Simulation summary

Sc2AlN3 (Immm), -0.5% biaxial strain in the (001) plane / MS2 / volume 10.4 Å³/atom
In5GaN6 (P3m1) / LDA / volume 14.6 Å³/atom
rutile MgF2 / MACE-MPA-0 (machine-learned potential) / volume 11.4 Å³/atom [experimental value: volume 10.88 Å³/atom (diffraction)]
Sr2FeTaO6 (P4/mmm) / r²SCAN / volume 12.7 Å³/atom [experimental value: Sr2FeTaO6 (P21/c): volume 12.57 Å³/atom (diffraction)]
ordered Sn0.25Si0.75O2 (Pmm2) / rigid-ion Morse (force field) / volume 9.2 Å³/atom
MoSSe (P-6m2), -1.5% uniaxial strain along [11-20] / PBE+D3(BJ) / volume 18.2 Å³/atom
CrTaO4 (Cmmm) / PBE / volume 11.1 Å³/atom
4H-SnS2 / PET-OMat-S+D3(BJ) (machine-learned potential) / volume 22.7 Å³/atom
Ga2Al3P2As3 (Cm) / BLYP / volume 23.9 Å³/atom
Ca3Cu8 (Im-3m) / MACE-MPA-0 (machine-learned potential) / volume 17.3 Å³/atom
Co2Ni3Si10 (C2/m) / GFN1-xTB (tight binding) / volume 14.3 Å³/atom
VMoN2 (P-3m1), -2.4% biaxial strain in the (0001) plane / PBEsol / volume 8.8 Å³/atom
Fe2Mn (I4/mmm), -1.5% uniaxial strain along [110] / PBEsol (remark: doubtful) / volume 10.4 Å³/atom
ordered Ge0.2Si0.8C (I-4m2), -2.4% uniaxial strain along [110] / LDA / volume 10.2 Å³/atom
ordered Cd0.2Hg0.8Se (I-4m2) / Stillinger-Weber (force field) / volume 28.1 Å³/atom
Hf2ZrS3Se3 (P3m1), -1.5% biaxial strain in the (0001) plane / r2SCAN+D3(BJ) / volume 23.2 Å³/atom
MgZnGeSb2 (P-6m2), at 0.5 GPa / PBEsol / volume 25.5 Å³/atom
Mg6AlSn (P-6m2), +1.5% biaxial strain in the (11-20) plane / SevenNet-l3i5 (machine-learned potential) / volume 22.1 Å³/atom
body-centered cubic Mo / PBE / volume 15.8 Å³/atom [experimental value: volume 15.58 Å³/atom (diffraction)]
HfTa2 (Fd-3m) / MACE-MPA-0 (machine-learned potential) / volume 20.0 Å³/atom
TiNbGa2 (Pmmm), -0.75% biaxial strain in the (001) plane / SevenNet-l3i5 (machine-learned potential) / volume 16.0 Å³/atom
stishovite (SiO2), +2.4% uniaxial strain along [110] / PBEsol / volume 8.0 Å³/atom [experimental value: unstrained SiO2 (P42/mnm): volume 7.76 Å³/atom (diffraction)]
AgCoPdSn (Pm) / PET-OMat-S (machine-learned potential) / volume 16.4 Å³/atom
BaCaSn2O6 (P4/mmm) / CHGNet 0.3.0 (machine-learned potential) / volume 14.1 Å³/atom